At the PBEsol level, CaBaTi₂O₆ [Pmm2, No. 25] shows a density of 5.017 g cm⁻³, an average nearest-neighbor distance ⟨d_NN⟩ of 2.024 Å, a cell parameter a of 3.882 Å, a b lattice parameter of 7.755 Å and a mean Ba-site bond distance (CN = 4) of 2.758 Å.

At the PBE+D3 level, RbCuTe [P4/nmm, No. 129] shows a lowest ω_opt(Γ) (< 0 if imaginary) of 25.31 cm^-1.

At the PBE level, β-SbO2 [C2/c] shows a volume per atom of 14 Å^3/atom. As measured, it has a volume of 12.66 Å³/atom (diffraction).

At the PBE+U level, yttrium niobate [I4₁md, No. 109] (remark: doubtful) shows a CBM effective mass of 2.81 m_0.

At the vdW-DF-cx level, cubic barium titanate [Pm-3m, No. 221] ([110] axis strained by +1%, remaining dimensions unchanged) (remark: doubtful) shows a harmonic mean of the directional hole effective masses of 1.118 m_0.

At the GFN1-xTB (tight binding) level, Al₃PAs₂ [Cmc2₁, No. 36] shows a bulk modulus of 68 GPa.

According to WC, AlB2-type calcium disilicide (remark: doubtful) has an average v_F of 6.504 10⁵ m/s.

At the vdW-DF level, Rh2S3 [R-3c] (at 3 GPa) (remark: without LO-TO splitting) shows an ω_max(Γ) of 408 cm^-1.